Computed values

PBE run on RuWCN (space group #25) finished: net magnetic moment = 0.09 μB per atom
LDA run on TaMoS3Se (space group P3m1), -2% uniaxial strain along [1-100] finished: volume = 18.0 Å³ per atom
HSE06@PBE run on LiAlSn2O6 (space group R3) finished: calculated smallest direct gap = 4.395 eV
MACE-MPA-0 (machine-learned potential) run on molybdenum nickel selenide Mo₆NiSe₈ (space group #148) finished: elastic constant C11 = 46.88 GPa, elastic constant C12 = 16.74 GPa, elastic constant C13 = 34.35 GPa, elastic constant C33 = 144.3 GPa, elastic constant C44 = 25.58 GPa
LDA run on AlB₃N₄ (space group #160), under 1 GPa finished: calculated smallest direct gap = 0.487 eV
LDA run on In4PO4Cl (space group C2/m) finished: volume = 17.5 Å³ per atom
r²SCAN run on spinel ZnRh₂O₄ finished: hole mass (harmonic mean over directions) = 2.202 m_e
PBE+D3(BJ) run on Hf2ZrS6 (space group C2/m), -1% biaxial strain in the (001) plane finished: hole mass (harmonic mean over directions) = 0.626 m_e, energy relative to the unstrained cell = 2.446 meV/atom, mean in-plane stress, positive in tension = -1.740 GPa
revPBE+D3(BJ) run on In₂SeS, atomically thin sheet (remark: without LO-TO splitting) finished: highest zone-center phonon frequency = 278 cm⁻¹
PBEsol run on Gd-Hg-Pb compound GdHgPb (space group #194) (remark: doubtful) finished: density of states within about 0.2 eV of the Fermi level = 0.891 states/eV per atom, spin polarisation near the Fermi level = -61.33 %
optB88-vdW run on bismuth tantalum selenide BiTaSe₄ (space group #8), +2% equibiaxial strain in (100) finished: volume = 28.1 Å³ per atom
PET-OMAD-S+D3(BJ) (machine-learned potential) run on bismuth scandium aluminum oxide BiScAl₂O₆ (space group #121), under 4 GPa finished: volume = 9.6 Å³ per atom
PBEsol run on rhombohedral LaGaO₃ (space group #167) finished: calculated band gap = 3.69 eV [expt.: LaGaO3 (Pnma): band gap = 4.4 eV]
MACE-MPA-0 (machine-learned potential) run on L21 Ru₂MnSn (remark: not the ground state) finished: bulk modulus = 206 GPa
PBE run on Mn-Pt-Ni compound MnPtNi₂ (space group #47), -0.5% strain applied along the [001] axis finished: density of states within about 0.2 eV of the Fermi level = 1.185 states/eV per atom, mean Fermi velocity = 2.369 10⁵ m/s, spin polarisation near the Fermi level = -19.04 %, largest spin moment on one atom = 3.502 μB, energy relative to the unstrained cell = 0.179 meV/atom, uniaxial stress, positive in tension = -1.145 GPa
PBEsol run on In3Ga4Sb7 (space group R3m) finished: volume = 31.2 Å³ per atom
LDA run on GeSc₄Te₇ (space group #164) finished: hole mass (harmonic mean over directions) = 0.388 m_e
CHGNet 0.3.0 (machine-learned potential) run on Pb₇S₆Se (space group #12) finished: volume = 27.6 Å³ per atom
LDA run on MgGe₂ZrO₅ (space group #156), -0.75% equibiaxial strain in (0001) finished: hole mass (harmonic mean over directions) = 4.064 m_e
LDA run on hafnium zirconium oxide HfZrO₄ (space group #14), +2.25% shear deformation between [001] and [010] (remark: doubtful) finished: mean electron effective mass = 0.74 electron masses
PET-OMat-S (machine-learned potential) run on anatase TiO2 (space group I41/amd), +4.5% shear strain between [100] and [001] (remark: without LO-TO splitting) finished: highest zone-center phonon frequency = 611 cm⁻¹ [expt.: unstrained TiO2 (anatase, I41/amd): highest zone-centre phonon = 639 cm⁻¹ (powder, Raman)]
PBEsol run on Pb₃SeTe₂ (space group #187), constrained to the Ca₃SeTe₂ lattice finished: bulk modulus = 65 GPa
PBE+D2 run on In₈Te₃Se₃S₂ (space group #156) (remark: doubtful: it includes the strain energy of another functional's geometry) finished: formation energy = -0.21 eV per atom
PBE+U run on lithium vanadium niobium oxide Li₃V₃NbO₈ (space group #12) finished: density of states within about 0.4 eV of the Fermi level = 0.132 states/eV per atom, spin polarisation near the Fermi level = -0.59 %, largest spin moment on one atom = 1.977 μB
GFN1-xTB (tight binding) run on hexagonal diamond Si finished: energy relative to the I-43m structure = -104.1 meV/atom
PBE run on ScInN2 (space group Cm), -3.6% uniaxial strain along [100] (remark: doubtful) finished: mean electron effective mass = 0.38 electron masses
PET-MAD-S 1.6 (machine-learned potential) run on HfZrTaO6 (space group P3m1) finished: volume = 10.6 Å³ per atom
PBEsol run on Pb3SnTi2O9 (space group Cmmm) finished: density = 8.638 g/cm³, mean distance to the nearest neighbour = 2.090 Å, lattice constant a = 5.616 Å, lattice constant b = 16.84 Å, lattice constant c = 3.985 Å, mean distance from the Sn site to its 6 nearest neighbours = 2.036 Å
PBE run on Pb₂Hg₂S₃Se (space group #156), under 4.5 GPa finished: mean electron effective mass = 0.16 electron masses
PBEsol run on copper lead hydride CuPbH₃ (space group #221) finished: volume = 10.2 Å³ per atom
vdW-DF-C09 run on TiSe (space group P63/mmc), +2.4% biaxial strain in the (0001) plane finished: calculated band gap = 0.00 eV
SevenNet-0 (machine-learned potential) run on W₂S₃Se (space group #164) (remark: doubtful: it includes the strain energy of another functional's geometry) finished: formation energy = -0.80 eV per atom